First-principles data

With PET-OMat-S (machine-learned potential), we obtain for NbWMoSi6 (space group I4mm) a GH of 146.7 GPa, a Hill Young's modulus EH of 350.9 GPa, an elastic stiffness c11 of 324.8 GPa, an elastic stiffness c12 of 140.2 GPa, an elastic stiffness c13 of 95.04 GPa and an elastic stiffness c33 of 425.8 GPa.

Calculations on NbSe₈W₃ (space group P-6m2) with rev-vdW-DF2 yield a cell volume per atom of 20.9 Å³/atom.

Calculations on HfTaPtZn (space group P4mm) with r²SCAN yield a D_calc of 15.09 g/cm3, a mean distance to the closest neighbouring atom of 2.807 Å and a unit cell dimension a of 3.420 Å.

With LDA, we obtain for Co₆MoTa (space group P4/mmm) ((001) biaxial strain, ε = +4.5%) a net spin moment of 0.22 μB per atom.

With SevenNet-l3i5 (machine-learned potential), we obtain for AgSn₃Zr₅ (space group P6₃/mcm) a GH of 40.13 GPa, a Hill Young's modulus EH of 107.0 GPa, an elastic stiffness c11 of 171.9 GPa, an elastic stiffness c12 of 83.75 GPa, an elastic stiffness c13 of 67.93 GPa and an elastic stiffness c33 of 175.9 GPa.

With PBEsol, we obtain for K₃Nb₂O₉Ta (space group P4/mmm) an enthalpy of formation of -2.68 eV per atom.

With LDA, we obtain for Mo₂SSe₂Te (space group P3m1) a cell volume per atom of 19.8 Å³/atom.

With HSE06@PBE, we obtain for HORb (space group Cmcm) (applied [010]–[001] shear of +4.5%) a calculated VBM–CBM gap of 4.91 eV.

With r²SCAN, we obtain for rock-salt LaS (space group Fm-3m) (remark: without LO-TO splitting) a highest phonon wavenumber at q = 0 (without LO–TO splitting) of 258 1/cm.

Calculations on KOSeTi (space group Pmm2) (+1.5% biaxial strain in (100), no Poisson relaxation) with PBEsol yield a calculated VBM–CBM gap of 0.00 eV.

With PBE, we obtain for AlBi₂O₆Ti (space group Fm-3m) (pressure: 3 GPa) (remark: doubtful) an electronic density of states near the Fermi level (within about 0.2 eV) of 0.344 states/eV per atom.

With PBEsol, we obtain for ScFeGe (space group P-62m) (spins ferromagnetic) a net spin moment of 0.61 μB per atom.

With WC, we obtain for CNTiW (space group R3m) a cell volume per atom of 10.0 Å³/atom.

With r²SCAN, we obtain for Se₂TeZn₃ (space group P-3m1) (lattice fixed to that of Sn₃Se₂Te) a mean distance to the closest neighbouring atom of 3.011 Å and a mean distance d_avg of the 6 nearest atoms from the Zn site of 3.072 Å.

Calculations on Bi₅Eu₃Sc (space group Cmcm) with PBE+U yield a cell volume per atom of 31.7 Å³/atom.

With MACE-MPA-0 (machine-learned potential), we obtain for a two-dimensional crystal of HfSSe a mean in-plane stiffness (2D Young's modulus) of 68.39 N/m.

With RPBE, we obtain for LaP₂Ru₂ (space group I4/mmm) (remark: doubtful: it includes the strain energy of another functional's geometry) an enthalpy of formation of -0.97 eV per atom.

With vdW-DF-cx, we obtain for Al₂NP (space group R3m) ((0001) biaxial strain, ε = -2.4%) (remark: without LO-TO splitting) a highest phonon wavenumber at q = 0 (without LO–TO splitting) of 640 1/cm.

Calculations on fluorite-type CoSi2 (space group Fm-3m) with LDA yield an electronic density of states near the Fermi level (within about 0.2 eV) of 0.332 states/eV per atom and a mean Fermi speed of 7.686 10⁵ m/s.

Calculations on a two-dimensional crystal of PtS₂Se₂Sn with GLLB-SC yield a calculated smallest valence-to-conduction band gap at the same k-point of 1.738 eV.

With GFN1-xTB (tight binding), we obtain for SiC (space group R-3m) a bulk elastic modulus of 197 GPa. In experiments on SiC (B3, F-43m), the bulk modulus is 211 GPa (derived from elastic constants).

Calculations on Eu₃In₄Si₆ (space group P-3m1) with PBE+U yield a unit cell dimension a of 4.387 Å and a c lattice constant of 19.46 Å.

With rigid-ion Morse (force field), we obtain for GeO₆Si₂ (space group C222) (+1.6% uniaxial deformation along [001], cell otherwise fixed) an energy difference ΔE with respect to the unstrained lattice of 2.115 meV atom⁻¹ and a uniaxial tensile stress (negative in compression) of 2.839 GPa.

With PBE, we obtain for V11FeB8 (space group P2/m) a unit cell dimension a of 5.698 Å, a b-axis length of 3.019 Å, a c lattice constant of 11.38 Å and a β (conventional cell) of 90.00 deg.

With r²SCAN, we obtain for HfNiO₃ (space group R3c) (lattice fixed to that of NiTiO₃) a mean distance to the closest neighbouring atom of 1.956 Å and a mean distance d_avg of the 6 nearest atoms from the Hf site of 2.043 Å.

With LDA, we obtain for IrPtW₂ (space group Pmm2) (-2.25% biaxial strain in (100), no Poisson relaxation) an electronic density of states near the Fermi level (within about 0.2 eV) of 0.475 states/eV per atom and a mean Fermi speed of 5.371 10⁵ m/s.

With PBEsol, we obtain for a two-dimensional crystal of ordered VSe₁.₅Te₀.₅ (lattice fixed to that of Mo₂Se₃Te) a net spin moment of 0.33 μB per atom.

With PET-OMAD-S (machine-learned potential), we obtain for PbSeTeZn (space group P3m1) a lowest optical phonon frequency at Γ (imaginary shown as negative) of 20.32 1/cm.

With rev-vdW-DF2, we obtain for NbSe₂Te₂W (space group P-6m2) an electronic density of states near the Fermi level (within about 0.2 eV) of 0.589 states/eV per atom.

Calculations on AlAs₃Ga₂ (space group Imm2) ((001) biaxial strain, ε = -0.8%) with CHGNet 0.3.0 (machine-learned potential) yield a cell volume per atom of 23.6 Å³/atom.

With PBEsol, we obtain for OZn (space group F-43m) (+3% uniaxial deformation along [111]) a cell volume per atom of 12.0 Å³/atom. Measurements on unstrained OZn (P63mc) find a volume of 11.90 Å³/atom (298 K, diffraction).

Calculations on ordered Zr₀.₂₅Ti₀.₇₅Si (space group Pm) ((001) biaxial strain, ε = -0.5%) with r²SCAN yield a cell volume per atom of 15.4 Å³/atom.